First-principles data

| formula | space group | system | lab value | functional | remark | result |
|---|---|---|---|---|---|---|
| Al4GeO8 | C2/m | Al(i)[0], 26-atom simulation cell | - | PBEsol | - | cell spin magnetic moment 1 μB; largest local magnetic moment (spin contribution) 0.052 μB |
| Ge3SSeTe | Cm | (010)-oriented surface, slab thickness = 7.9 Å | - | SCAN | doubtful: it includes the strain energy of another functional's geometry | surface energy per unit area 0.24 J/m² |
| rocksalt sodium chloride | - | V(Cl)[0], 54-atom simulation cell | undoped NaCl (Fm-3m): band gap 8.8 eV (single crystal, approximate, from Wannier-Mott exciton series limit) | HSE06@PBE | - | theoretical largest energy gap near the Fermi level 4.692 eV; theoretical highest occupied to lowest unoccupied eigenvalue gap 0.878 eV; cell spin magnetic moment 1 μB; largest local magnetic moment (spin contribution) 0.014 μB |
| α-NaFeO2 | R-3m | (11-20) surface, 7.6 Å film | - | PET-OMat-S (machine-learned potential) | not the ground state | surface energy per unit area 1.16 J/m² |
| MnP-type chromium phosphide | - | (001)-oriented surface, slab thickness = 8.9 Å | - | PBE | doubtful | surface energy per unit area 2.06 J/m² |
| Ba2TaSnO6 | Fm-3m | - | - | PBEsol | - | E_f -2.63 eV atom⁻¹ |
| PdNiSi2 | Pmn21 | (010) surface, 10.7 Å film | - | PBE | - | work function Φ 4.71 eV |
| TiNbCN | P-1 | neutral N vacancy (next to 2 Nb and 4 Ti), 32-atom cell, from the pure elements | - | PBEsol | - | E_f 2.20 eV |
| ordered Ga0.2Al0.8 | C2/m | (001)-oriented surface, slab thickness = 18.2 Å | - | PBE | - | work function Φ 4.12 eV |
| GeHfO4 | F-43m | Ga(Hf), sublattice concentration 1/4 | - | r²SCAN+D3(BJ) | doubtful: it includes the strain energy of another functional's geometry | ΔE_sub 7.58 eV |
| Ta2Co | I4/mcm | - | volume 15.49 Å³/atom (diffraction) | EAM (force field) | - | average volume per atom 15.7 A^3/atom |
| HT-clinoenstatite magnesium metasilicate | - | (001)-oriented surface, slab thickness = 9.8 Å | - | LDA | - | ionization potential (IP) 6.50 eV |
| ordered GeS0.5Se0.5 | P2_1/m | two-dimensional crystal, 3 monolayers | GeS0.5Se0.5 (alloy, Pnma): ionisation energy 5.6 eV (XPS) | rev-vdW-DF2 | - | ionization potential (IP) 4.88 eV |
| ZrSiC2 | P3m1 | As(C) (site 2 of 6), sublattice concentration 1/24 | - | LDA | - | theoretical largest energy gap near the Fermi level 0.698 eV; theoretical highest occupied to lowest unoccupied eigenvalue gap 0.000 eV |
| PtPdGeSi | Pmn2_1 | N(i)[0], 32-atom simulation cell | - | PBEsol | - | max. displacement of host atoms 0.590 Å |
| ZrTiN2I2 | Pmm2 | - | - | PBE+D3(BJ) | - | E_f -1.45 eV atom⁻¹ |